Computed values

Q: What does GGA-PBE give for the (0001) face of Mo3W (R-3m) (4.6 Å thick layer) (remark: doubtful)?
A: The density of states within about 0.2 eV of the Fermi level is 0.709 states/eV per atom.

Q: What does LDA give for Si5GeN8 (I-4)?
A: The volume is 9.6 Å³/atom.

Q: What does r²SCAN give for the (10-10) face of Ti3GaBe2 (P-3m1) (7.3 Å thick layer)?
A: The calculated band gap is 0.00 eV.

Measurements on AgSc (Pm-3m) find a formation enthalpy of -52.5 kJ/mol.
Q: What does GGA-PBE give for CsCl-type AgSc?
A: The energy of formation is -0.28 eV/atom.

Q: What does r²SCAN give for Sb substituting for Ge (site 6 of 9) in Ge3Si (P3m1) (1 in 27)?
A: The substitution energy is 1.01 eV.

Q: What does WC give for the (001) surface of FePtSi2 (P21) (4.7 Å film) (remark: doubtful: it includes the strain energy of another functional's geometry)?
A: The surface energy is 1.42 J/m2.

Q: What does GGA-PBEsol give for the (11-20) surface of CsBrF6 (R-3) (8.0 Å film)?
A: The calculated band gap is 3.92 eV.

Task: estimate the GGA-PBEsol result for the (110) face of Ta4SeS (P4mm) (9.4 Å thick layer).
Answer: surface energy 1.63 J/m2

Task: estimate the GGA-PBEsol result for the (11-20) face of WZrC2 (P-6m2) (7.7 Å thick layer).
Answer: mean distance to the nearest neighbour 2.124 Å, distance between the film's outermost nuclei 6.403 Å and shortest distance between two atoms 2.021 Å

Q: What does GGA-PBE give for the (101) face of Zr2Si (I4/mcm) (10.3 Å thick layer)?
A: The density of states within about 0.2 eV of the Fermi level is 0.781 states/eV per atom.

Task: estimate the mBJ result for Cl substituting for O (next to 2 Ge and 1 Si) in SnGe2SiO8 (C2/m) (4.17% Cl).
Answer: calculated widest gap near the Fermi level 3.254 eV and calculated gap between filled and empty levels 0.000 eV

Task: estimate the LDA result for a sheet of Ga2SeS (P63mc) (2 layers) (remark: doubtful).
Answer: ionization energy 5.68 eV

Task: estimate the PET-OMAD-S (machine-learned potential) result for the (10-10) surface of Au5CuSn6 (P-3m1) (11.2 Å film).
Answer: surface energy 0.69 J/m2

Task: estimate the GGA-PBE result for a freestanding sheet of MoSSe (P-3m1) (2 monolayers).
Answer: electron affinity 3.71 eV

Task: estimate the r²SCAN result for a freestanding sheet of MoSTe (remark: doubtful).
Answer: ionization energy 6.01 eV

Task: estimate the r²SCAN result for L10 PdPt (P4/mmm).
Answer: Drude plasma energy (mean over directions) 7.639 eV, Drude plasma energy (in the basal plane) 7.790 eV, Drude plasma energy (along c) 7.327 eV, resistivity times mean free path, ρλ (mean over directions) 4.319 10⁻¹⁶ Ω m², resistivity times mean free path, ρλ (in the basal plane) 4.224 10⁻¹⁶ Ω m² and resistivity times mean free path, ρλ (along c) 4.520 10⁻¹⁶ Ω m²

Task: estimate the r²SCAN result for the point defect Hg_Al (7-fold site) in Al2GaEuAs (P3m1) (1/12 substitution) (remark: doubtful).
Answer: density of states within about 0.4 eV of the Fermi level 0.600 states/eV per atom and spin polarisation near the Fermi level 66.21 %

Task: estimate the GGA-PBE result for Si2GeSn (Pmma).
Answer: density of states within about 0.4 eV of the Fermi level 0.121 states/eV per atom

Task: estimate the HSEsol result for the (11-20) face of AuNaTe (P63/mmc) (7.1 Å thick layer).
Answer: electron affinity 3.44 eV

Q: What does GGA-PBEsol give for HfPbSi3O9 (P-6c2)?
A: The energy of formation is -2.82 eV/atom.

Experimentally, Bi (phase not stated) has a mean surface energy of 0.5 J/m² (513 K).
Task: estimate the LDA result for the (0001) face of rhombohedral Bi (7.8 Å thick layer) (remark: doubtful: it includes the strain energy of another functional's geometry).
Answer: surface energy 0.31 J/m2

Task: estimate the RPBE result for the (110) face of CdMn2Si (P4/mmm) (5.8 Å thick layer).
Answer: net moment 1.41 μB/atom

Q: What does LDA give for the neutral point defect V_Al in TlAlTi6N2 (Fm-3m) (40-site supercell) (remark: doubtful: the average over energy may be far from the value at the Fermi level itself, and can even change the other way)?
A: The density of states within about 0.4 eV of the Fermi level is 0.949 states/eV per atom.

Task: estimate the GGA-PBEsol result for the (11-20) surface of PdPtF6 (R-3) (13.2 Å film).
Answer: density of states within about 0.2 eV of the Fermi level 0.865 states/eV per atom